Q: What does r2SCAN give for orthorhombic CaRhO3 (Cmcm)?
A: The lattice parameter along the a axis is 3.114 Å, the unit cell dimension b is 9.815 Å, the cell length c is 7.296 Å, the mass density is 5.689 g/cm³ and the average nearest-neighbour interatomic distance is 2.062 Å.
As measured, it has a = 3.101, b = 9.855, c = 7.264 Å (powder X-ray diffraction, on the paper's own axes).

Q: What does PBEsol give for hexagonal Ta2Cr2AlC3 (P6_3/mmc)?
A: The lattice parameter along the a axis is 3.024 Å, the cell length c is 22.68 Å, the mass density is 9.777 g/cm³, the average nearest-neighbour interatomic distance is 2.147 Å, the minimum first-shell distance around C is 1.963 Å and the maximum distance from C to its first-shell neighbors is 2.210 Å.

Q: What does r2SCAN give for monoclinic MnPdNi (C2/m) (at p = 2.5 GPa)?
A: The lattice parameter along the a axis is 9.372 Å, the unit cell dimension b is 2.807 Å, the cell length c is 6.361 Å, the mass density is 9.252 g/cm³, the average nearest-neighbour interatomic distance is 2.523 Å and the minimum first-shell distance around Mn is 2.477 Å.

Task: estimate the r2SCAN result for monoclinic Y6ScInN8 (P2/m) (uniaxially strained by +1.6% along [100]).
Answer: lattice parameter along the a axis 6.023 Å, unit cell dimension b 3.402 Å, cell length c 11.20 Å, mass density 5.910 g/cm³, average nearest-neighbour interatomic distance 2.392 Å and minimum first-shell distance around Sc 2.328 Å

Q: What does HSE06+D3 give for C4H16Cl6N2Pt (Immm) (at 2 GPa)?
A: The lattice parameter along the a axis is 6.795 Å, the unit cell dimension b is 10.20 Å, the cell length c is 9.656 Å, the mass density is 2.481 g/cm³, the average nearest-neighbour interatomic distance is 1.369 Å and the minimum first-shell distance around C is 1.084 Å.

Task: estimate the PBEsol result for tetragonal Fe6TlSn (P4/mmm) (spin-polarized, FM).
Answer: lattice parameter along the a axis 4.155 Å, cell length c 6.142 Å, mass density 10.31 g/cm³ and average nearest-neighbour interatomic distance 2.573 Å

Q: What does PBEsol give for monoclinic In2GaAs3 (C2/m) (-1% biaxial strain parallel to (001))?
A: The lattice parameter along the a axis is 5.614 Å, the unit cell dimension b is 5.487 Å, the cell length c is 16.73 Å, the mass density is 6.755 g/cm³, the average nearest-neighbour interatomic distance is 2.659 Å and the minimum first-shell distance around Ga is 2.740 Å.

Q: What does PBEsol give for monoclinic VAu4 (C2/m) (-1.6% biaxial strain parallel to (001))?
A: The lattice parameter along the a axis is 8.923 Å, the unit cell dimension b is 3.911 Å, the cell length c is 6.428 Å, the mass density is 17.20 g/cm³, the average nearest-neighbour interatomic distance is 2.776 Å and the minimum first-shell distance around V is 2.779 Å.